Computed values

1. C₁₀H₁₂N₄O₅Se in P1, No. 1: TASK (remark: doubtful) m_e* 7.24 m₀
2. C₂N₂Te₃ in Pnma, No. 62: MS-PBEl (remark: doubtful: it includes the strain energy of another functional's geometry) E_form 0.53 eV/atom
3. ZnOsSr₂O₆ in C2/m, No. 12: r2SCAN average distance from the Os site to its 6 nearest neighbors 1.930 Å
4. KCaNb2O6 in Cmmm: SevenNet-0 (machine-learned potential) lowest optical phonon frequency at Γ (imaginary shown as negative) -84.42 cm⁻¹
5. Ga₄InN₅ in Cm, No. 8: mTASK calculated E_g^dir 1.805 eV; vs experiment: In0.20Ga0.80N (alloy, P63mc): band gap = 2.4 eV (film, 298 K, n-type, corrected for Fermi energy using interpolated electron mass, resonant Raman scattering)
6. Ag₂SiS₃ in Cmc2₁, No. 36: DD-r2SCANH calculated band gap 2.74 eV
7. double perovskite RuLa₂LiO₆: PBEsol (remark: doubtful: the gap is so narrow that the bands may be inverted) hole effective mass m_h* harmonically averaged over directions 2.122 m₀
8. Mo₂BaO₅ in C2/m, No. 12: PBEsol average volume per atom 12.5 Å^3/atom
9. Ti2Se3 in R-3m, +1% uniaxial strain along [11-20]: HISS calculated band gap 0.00 eV
10. HfSSe, two-dimensional crystal, on the lattice of TaSSe: PBEsol ionization potential (IP) 5.82 eV
11. Cs₂GeCl₅Br in I4mm, No. 107, +1.5% uniaxial strain along [001]: PET-OMAD-S (machine-learned potential) average volume per atom 30.5 Å^3/atom
12. AuCrZr₂ in P4/mmm, No. 123: MACE-MPA-0 (machine-learned potential) bulk elastic modulus 104 GPa
13. Fe₂S₃ in P2₁/m, No. 11: LDA calculated band gap 0.00 eV
14. cubic perovskite NpBaO₃: PBEsol+U (remark: doubtful) near-Fermi-level density of states (DOS, window half-width ≈ 0.2 eV) 0.701 states/eV per atom, degree of spin polarisation around E_F 100 %, Hill shear modulus 43.99 GPa, Hill-averaged Young's modulus 117.4 GPa, elastic stiffness constant C11 187.1 GPa, elastic stiffness constant C12 83.35 GPa
15. AgZr₂Hf in P4/mmm, No. 123: PBEsol near-Fermi-level density of states (DOS, window half-width ≈ 0.2 eV) 0.782 states/eV per atom, Fermi-surface average of v_F 2.849 10⁵ m/s
16. Zr2TaS5Te in Cm, -0.5% biaxial strain in the (001) plane: vdW-DF2 (remark: doubtful) near-Fermi-level density of states (DOS, window half-width ≈ 0.2 eV) 0.438 states/eV per atom
17. Mg3P2O8 in Cmce, +2% biaxial strain in the (001) plane: PET-MAD-S 1.6 (machine-learned potential) average volume per atom 10.1 Å^3/atom; vs experiment: unstrained Mg3P2O8 (P21/c): volume = 12.24 Å³/atom (296 K, diffraction)
18. Ir₄FeSr₂Ge₃ in P4̄m2, No. 115: PBEsol+DMFT largest local d moment surviving at long times in the paramagnet 2.494 μ_B, maximum equal-time d-shell moment 2.732 μ_B
19. AuAg₂CsS₂ in C2/c, No. 15: PBEsol hole effective mass m_h* harmonically averaged over directions 0.495 m₀
20. PCl2 in P-1: optB86b-vdW m_e* 1.23 m₀
21. AlZn₃ScO₆ in R3m, No. 160: r2SCAN calculated band gap 2.59 eV
22. Ga₂AlCu₄BS₈ in C2, No. 5, -1% biaxial strain in the (001) plane: r2SCAN average volume per atom 17.1 Å^3/atom
23. Ga₄La₂Si₄ON in P4/mmm, No. 123: PBEsol E_form -0.52 eV/atom
24. AlGaAsSb in P2/m, No. 10: PET-OMAD-S (machine-learned potential) lowest optical phonon frequency at Γ (imaginary shown as negative) 31.95 cm⁻¹
25. Cu₇Ti₂ in C2/m, No. 12: PBEsol calculated band gap 0.00 eV
26. GaFeMnV in F4̄3m, No. 216, +2.4% uniaxial strain along [111]: rVV10 total magnetic moment per atom 0.24 μ_B/atom; vs experiment: unstrained GaFeMnV (alloy, disordered L2_1-type Heusler, Fe/Mn mixed 50:50, Fm-3m): saturation moment per atom = 0.23 μB (5 K, isothermal magnetization)
27. BiSbSeTe2 in R3m: HSE06+D3(BJ) calculated E_g^dir 0.431 eV
28. LuOBr in Pmmn, No. 59: r2SCAN+rVV10+SOC m_e* 0.38 m₀
29. SnTe₃ in P4/mmm, No. 123: SCAN+rVV10 average volume per atom 31.3 Å^3/atom
30. La₂AsN in P4/mmm, No. 123, +1.2% uniaxial strain along [110]: r2SCAN unit cell dimension a 4.133 Å, cell length c 5.824 Å, density 6.121 g cm⁻³, mean NN distance 2.902 Å, minimum distance from La to its nearest neighbors 2.902 Å, maximum first-shell bond length around lanthanum 2.943 Å
31. Ga₃Rh₄Zr in R3̄m, No. 166, +2% biaxial strain in the (0001) plane: PBEsol near-Fermi-level density of states (DOS, window half-width ≈ 0.2 eV) 0.604 states/eV per atom, energy relative to the unstrained structure 10.47 meV/atom, average in-plane normal stress (+ tensile, − compressive) 6.022 GPa
32. Gd2Mn2O7 in C2/m, on the lattice of Gd2Ti2O7: PBEsol mean NN distance 1.871 Å, average distance from the Mn site to its 4 nearest neighbors 1.782 Å